Q: What does LDA give for MgZnO2 (space group P3m1)?
A: The volume per atom is 11.5 Å³ per atom.

Q: What does r2SCAN give for ScCu2InO4 (space group C2/m, #12) (remark: doubtful: it includes the strain energy of another functional's geometry)?
A: The formation energy is -1.93 eV/atom.

Task: estimate the PET-MAD-S 1.6+D3(BJ) (machine-learned potential) result for HfSi2O6 (space group C222, #21) (applied [100]–[001] shear of +2.4%).
Answer: E_strained − E_unstrained -0.009 meV/atom and shear stress 0.060 GPa

Q: What does PBE give for RuCoNi2Si8 (space group Cmmm, #65) (at 4 GPa)?
A: The D(E) averaged from about 0.4 eV below to about 0.4 eV above E_F is 0.271 states/eV per atom.

Q: What does PBEsol give for LuYOsAg (space group F-43m, #216)?
A: The volume per atom is 19.9 Å³ per atom.

Task: estimate the PBE+D3(BJ) result for WMoS2Te2 (space group P3m1, #156).
Answer: formation energy -0.53 eV/atom

Task: estimate the PET-MAD-S 1.6 (machine-learned potential) result for Si5GeSb8 (space group Cc, #9).
Answer: formation energy 0.31 eV/atom

Task: estimate the PET-OMAD-S (machine-learned potential) result for Hg2Zn2Sb2BrCl (space group P3m1).
Answer: formation energy -0.21 eV/atom

Task: estimate the LDA result for Hf2Ti2N3 (space group R3m).
Answer: D(E) averaged from about 0.2 eV below to about 0.2 eV above E_F 0.651 states/eV per atom and largest atomic spin magnetic moment 0.000 μB

Q: What does MACE-MPA-0 (machine-learned potential) give for Zr2TiPdSi4 (space group Pm, #6)?
A: The volume per atom is 16.1 Å³ per atom.

Task: estimate the GFN1-xTB (tight binding) result for SiC (space group Cm, #8).
Answer: D(E) averaged from about 0.2 eV below to about 0.2 eV above E_F 0.202 states/eV per atom

Experimentally, ZnO (P63mc) has a volume of 11.90 Å³/atom (293 K, diffraction).
Task: estimate the PBE+D3 result for body-centered tetragonal ZnO.
Answer: volume per atom 12.7 Å³ per atom

Q: What does EAM (force field) give for CoPtFe2 (space group Pmmm, #47)?
A: The isotropic shear modulus μ (Hill approximation) is 40.25 GPa, the modulus of elasticity (Hill average) is 111.9 GPa, the ν_H is 0.390, the longitudinal wave velocity of the polycrystalline aggregate is 4.191 km/s, the polycrystalline transverse sound velocity is 1.779 km/s and the Debye temperature from elastic constants is 262.0 K.

Task: estimate the PBEsol result for thortveitite-type In2Si2O7 (constrained to the Y2Si2O7 lattice) (remark: doubtful).
Answer: directionally averaged hole effective mass (harmonic mean) 2.015 m0

Q: What does LDA give for ScYN2 (space group P4/mmm) (on the lattice of GdYN2) (remark: doubtful: the gap is so narrow that the bands may be crossed or inverted)?
A: The theoretical band gap E_g is 0.14 eV.

Task: estimate the LDA result for Sn3PtTe8 (space group P-3m1, #164).
Answer: volume per atom 28.4 Å³ per atom

Task: estimate the PBE result for TbCo6Ga6 (space group Immm, #71).
Answer: cell parameter a 5.052 Å, b 8.192 Å and unit-cell parameter c 8.629 Å

Q: What does MACE-MPA-0 (machine-learned potential) give for MnHg2Pb2 (space group Fmmm, #69)?
A: The isotropic shear modulus μ (Hill approximation) is 17.64 GPa and the modulus of elasticity (Hill average) is 45.17 GPa.

Task: estimate the PET-OMat-S (machine-learned potential) result for MoCoAl10 (space group R-3, #148) ((0001) in-plane biaxial strain of +2.4%, no out-of-plane cell relaxation).
Answer: E_strained − E_unstrained 12.41 meV/atom and mean biaxial stress (tension positive) 5.199 GPa

Task: estimate the PW91 result for TiWZn6 (space group P4/mmm, #123).
Answer: D(E) averaged from about 0.2 eV below to about 0.2 eV above E_F 0.348 states/eV per atom

Q: What does SCAN give for MgSiN2 (space group R3m)?
A: The volume per atom is 10.8 Å³ per atom.

In the lab, Mo (Im-3m) shows a C44 of 109.2 GPa (single crystal, 273 K).
Q: What does PBEsol give for Mo?
A: The C44 is 105.2 GPa.

Task: estimate the PBEsol result for AlF3 (space group Pm-3m) (-2% biaxial strain in the (001) plane).
Answer: electron effective mass m* 0.57 m0

Q: What does PBE give for NbC (space group P63/mmc, #194)?
A: The D(E) averaged from about 0.2 eV below to about 0.2 eV above E_F is 0.466 states/eV per atom and the average Fermi velocity is 5.769 10⁵ m/s.

Q: What does MACE-MPA-0 (machine-learned potential) give for Fe7Ni (space group Im-3m, #229) (uniaxially strained by +3% along [110])?
A: The volume per atom is 12.0 Å³ per atom.

Q: What does r2SCAN give for a freestanding sheet of HfSnSe2Te2 (remark: doubtful)?
A: The electron work function is 5.63 eV.

Task: estimate the PET-OMat-S (machine-learned potential) result for Co2Al3 (space group R-3m).
Answer: volume per atom 13.1 Å³ per atom

Task: estimate the revPBE+D3(BJ) result for Al3PAs2 (space group P3m1).
Answer: theoretical band gap E_g 1.48 eV

Task: estimate the SevenNet-0 (machine-learned potential) result for TaGe (space group Fm-3m, #225).
Answer: C11 371.7 GPa, C12 52.37 GPa and C44 -5.57 GPa

Q: What does PBE give for a freestanding sheet of WTaTe4 (under an in-plane biaxial strain of -1.5%)?
A: The electron work function is 4.70 eV.

Q: What does PBE+D3(BJ) give for InCuO (space group C2/c, #15) (at 8 GPa) (remark: doubtful: it relaxed to a cell whose proportions differ from the given one's by over 8%)?
A: The D(E) averaged from about 0.4 eV below to about 0.4 eV above E_F is 0.180 states/eV per atom.

Q: What does PBEsol give for CoMo (space group Pm-3m, #221) (remark: not the ground state; doubtful)?
A: The average Fermi velocity is 3.008 10⁵ m/s.